DFT results

TiYO₃ in Pm-3m | DFT-LDA | formation energy: -3.38 eV/atom
ReWTaAsP₂ in Cm | GGA-PBE (remark: doubtful: it includes the strain energy of another functional's geometry) | formation energy: -0.28 eV/atom
In₆NSb₅ in Pm | GGA-PBEsol | volume: 30.6 Å³/atom
Zn₃SSe₂ in Imm2 | HSE06@PBE | computed band gap: 2.36 eV
Ni4GeSi3 in Pm | GGA-PBEsol | volume: 12.1 Å³/atom
GaInN₂ in P-4m2, -0.5% biaxial strain parallel to (001) | DFT-LDA | energy relative to the unstrained cell: 0.408 meV/atom | mean in-plane stress, positive in tension: -1.003 GPa
Sc₄YN₅ in Immm | r²SCAN | lattice constant a: 3.241 Å | lattice constant b: 4.607 Å | lattice constant c: 16.25 Å | density: 4.637 g/cm³ | mean distance to the nearest neighbour: 2.256 Å | shortest distance from Sc to its first shell of neighbours: 2.237 Å
HfRhGe in P-62m, -2% biaxial strain in the (0001) plane | SevenNet-0 (machine-learned potential) | energy relative to the unstrained cell: 5.973 meV/atom | mean in-plane stress, positive in tension: -2.963 GPa
PtTe2, sheet | GGA-PBE | computed smallest direct gap: 1.019 eV
TiO2 in Fd-3m, -0.8% uniaxial strain along [001] | DFT-LDA | computed smallest direct gap: 3.181 eV; vs measured: unstrained TiO2 (anatase, I41/amd): smallest direct gap = 3.5 eV
Ba2ZrSnO6 in P4/mmm | MACE-MPA-0 (machine-learned potential) | bulk modulus: 139 GPa
AlIn₄Sb₂As₃ in R3m | GGA-PBE | formation energy: -0.20 eV/atom
TaNb₃CN₃ in Pmm2 | PET-OMat-S (machine-learned potential) | formation energy: -0.85 eV/atom
GaCo₃Mn₃Ge in P4mm, -1% [001] uniaxial strain | GGA-PBEsol | volume: 11.4 Å³/atom
MoO3 in Cmcm | DFT-LDA (remark: doubtful: it includes the strain energy of another functional's geometry) | energy relative to the P21/m structure: 20.12 meV/atom
Mo₂S₃Se, freestanding sheet | GGA-PBEsol (remark: doubtful) | ionization energy: 5.30 eV
Nb₂CaBaO₆ in P4/mmm, (001) in-plane biaxial strain of -4.5%, no out-of-plane cell relaxation | revPBE | energy relative to the unstrained cell: 81.65 meV/atom | mean in-plane stress, positive in tension: -24.34 GPa
CdTeMoO6, sheet, -3% uniaxial strain in its plane, at right angles to a shortest lattice vector | r²SCAN | ionization energy: 8.32 eV
Ni₂CdBr₆, freestanding sheet, in-plane uniaxial ε = -2%, ⊥ shortest lattice translation | GGA-PBEsol | lattice constant a: 3.722 Å | lattice constant b: 19.13 Å | mean distance to the nearest neighbour: 2.522 Å | height between the outermost atoms: 3.102 Å | shortest distance from Br to its first shell of neighbours: 2.468 Å | longest distance from Br to its first shell of neighbours: 2.736 Å
Sn2Ga2Te5 in P-3m1 | rev-vdW-DF2 | volume: 29.3 Å³/atom
Nb in Im-3m | DFT-LDA | density of states within about 0.2 eV of the Fermi level: 1.474 states/eV per atom | mean Fermi velocity: 5.758 10⁵ m/s
cubic ZrO2 in Fm-3m | r²SCAN | computed smallest direct gap: 4.275 eV; vs measured: ZrO2 (monoclinic, P21/c): smallest direct gap = 5.3 eV (electron energy loss spectroscopy)
Hg₃SeTe₂ in Imm2 | HSE03 (remark: doubtful: the step to a band edge, which was taken from another method's bands, may not hold here) | computed band gap: 0.00 eV
4H-ZnS | DFT-LDA | volume: 18.7 Å³/atom; vs measured: volume = 19.81 Å³/atom (4-layer polytype, diffraction)